compound; space group; system; method; remark; result; experimental value
Ti3S; Cmcm; -; LDA; doubtful: it includes the strain energy of another functional's geometry; E_f -1.00 eV/atom; -
LiNbRuPb; F-43m; -; RPA@r²SCAN; -; E_f -0.17 eV/atom; -
LaCePt8; P4/mmm; 1 + 1 superlattice; SevenNet-l3i5 (machine-learned potential); -; E_f -0.67 eV/atom; -
TaCoMo; Imma; SL with (m, n) = (1, 1); PBEsol; -; E_f -0.07 eV/atom; -
NaCaCl3; R3c; -; MACE-MPA-0 (machine-learned potential); -; bulk elastic modulus 23 GPa; -
PdGa; Pm-3m; -; rev-vdW-DF2; -; E_f -0.55 eV/atom; PdGa (P213): formation enthalpy -143.2 kJ/mol (powder, direct synthesis calorimetry)
MnCoSi; P63/mmc; -; HSEsol; -; theoretical energy gap 0.00 eV; -
BaAt2; P-3m1; -; HSE06+D3; -; "mass density 5.495 g/cm³; mean NN distance 3.536 Å; unit cell dimension a 5.177 Å; c lattice constant 7.256 Å; average bond length from Ba to its 6 closest atoms 3.536 Å"; -
IrRhGe2; Pmc21; 1 + 1 superlattice; PET-MAD-S 1.6 (machine-learned potential); -; E_f -0.45 eV/atom; -
TaNbS4; P-3m1; 2 + 2 superlattice; r²SCAN+D3(BJ); -; volume per atom 19.4 A^3/atom; -
CaMgLa2Ga8; P-4m2; 2 + 2 superlattice; r²SCAN; -; mean density of states in a window of roughly ±0.4 eV centred on E_F 0.483 states/eV per atom; -
CsPbP; R3m; -; PET-OMAD-S (machine-learned potential); -; E_f -0.29 eV/atom; -
WBO4; I-4; -; r²SCAN; -; volume per atom 15.7 A^3/atom; -
WRu2In; Fm-3m; -; PBEsol+DMFT; -; "highest long-lived on-site d-electron moment in the paramagnetic (PM) phase 0.215 μ_B; max. d-shell μ_inst 1.504 μ_B; quasiparticle mass enhancement 1.196"; -
Sc6Ru4FeCo; Pmmm; SL with (m, n) = (1, 1); PET-OMat-S (machine-learned potential); -; "modulus of rigidity (Hill average) 42.35 GPa; aggregate Young's modulus Y (VRH) 112.7 GPa; ν_H 0.330; longitudinal wave speed c_L in a polycrystal 4.994 km/s; aggregate shear-wave velocity V_S 2.515 km/s; Debye characteristic temperature from elastic data 331.1 K"; -
AgInSTe; R3m; -; MS-PBEl; doubtful: it includes the strain energy of another functional's geometry; E_f -0.21 eV/atom; -